Task: estimate the AM05 result for α-Si$_3$N$_4$.
Answer: theoretical band gap 4.5 eV
Experimentally, it has an optical gap of 5.6 eV (powder, diffuse reflectance edge).

Task: estimate the HSE06@PBE result for a two-dimensional (2D) nanosheet of Cd$_2$ZnCl$_6$.
Answer: theoretical band gap 5.3 eV

Q: What does GGA-PBEsol give for Ti4Nb4Si5Ge3 in Pm (+1.5% uniaxial strain along [100])?
A: The theoretical band gap is 0.0 eV.

Task: estimate the HSE06@PBE result for KZn2BO3Cl2 in R32 (+1.6% isotropic strain within the (0001) plane).
Answer: theoretical band gap 5.7 eV
In experiments on unstrained KZn2BO3Cl2 (R32), the optical gap is 6.39 eV (UV absorption).

Task: estimate the GGA-PBEsol result for In2GaAlS6 in P-6m2.
Answer: theoretical band gap 0.3 eV

Task: estimate the optB88-vdW result for VN in #186 (cell parameters taken from AlN).
Answer: theoretical band gap 0.0 eV
In experiments on unstrained VN (NaCl type, Fm-3m), the band gap is 0 eV (a metal, no gap).

Task: estimate the B3LYP result for SiO$_2$ in #141.
Answer: theoretical band gap 8.2 eV
In the lab, SiO2 (quartz, P3121) shows a band gap of 9.0 eV (approximate).

Q: What does LDA give for a two-dimensional (2D) nanosheet of Ge$_2$PBr (biaxial in-plane strain ε = -2%)?
A: The theoretical band gap is 0.9 eV.

Q: What does GGA-PBE give for Ge$_3$Si$_3$N$_8$ in #174 (-2% isotropic strain within the (0001) plane)?
A: The theoretical band gap is 3.5 eV.

Q: What does LDA give for Hf$_4$VCN$_4$ in #160?
A: The theoretical band gap is 0.0 eV.

Task: estimate the mBJ result for Sr$_2$ZrTiO$_6$ in #25.
Answer: theoretical band gap 3.3 eV

Q: What does HSE give for Cd$_3$Zn$_3$SSe$_5$ in #156?
A: The theoretical band gap is 1.9 eV.

Q: What does PBE+D3(BJ) give for MnReS$_4$ in #2?
A: The theoretical band gap is 0.7 eV.

Q: What does PBE+D3(BJ) give for NbReS$_2$Se$_2$ in #187 (+1.5% isotropic strain within the (0001) plane)?
A: The theoretical band gap is 0.0 eV.

Task: estimate the HSE06@PBE result for SrCaHf$_2$O$_6$ in #123.
Answer: theoretical band gap 5.5 eV

Q: What does HSE give for SrZrO$_3$ in #221 (P = 5 GPa)?
A: The theoretical band gap is 5.0 eV.

Q: What does HSE06@PBE give for SnGe$_3$Si$_2$N$_8$ in #6?
A: The theoretical band gap is 3.6 eV.

Q: What does GGA-PBEsol give for CoAgAl$_5$ in #8?
A: The theoretical band gap is 0.0 eV.

Q: What does r²SCAN give for BaSrHf2O6 in Fm-3m?
A: The theoretical band gap is 4.3 eV.

Q: What does B3LYP give for Hg2SSe in P63mc?
A: The theoretical band gap is 0.0 eV.

Q: What does PBE0@PBE give for ZrO2 in Pnma?
A: The theoretical band gap is 7.0 eV.
Experiment gives ZrO2 (phase not stated) a band gap of 5.7 eV (approximate).

Q: What does GGA-PBEsol give for Pb$_2$HfTiO$_6$ in #99 (-1.5% isotropic strain within the (001) plane)?
A: The theoretical band gap is 2.3 eV.

Q: What does GW (G₀W₀@PBE) give for SiGe in #51?
A: The theoretical band gap is 0.8 eV.
Measurements on Si0.5Ge0.5 (alloy, amorphous) find an optical gap of 1.43 eV (film, hydrogenated a-Si,Ge:H, about 50 at.% Ge, magnetron sputtered, Tauc plot).

Q: What does r²SCAN give for 4H-ZnS in #186 (P63mc starting geometry (form 2))?
A: The theoretical band gap is 2.8 eV.
In the lab, it shows a band gap of 3.85 eV (4H).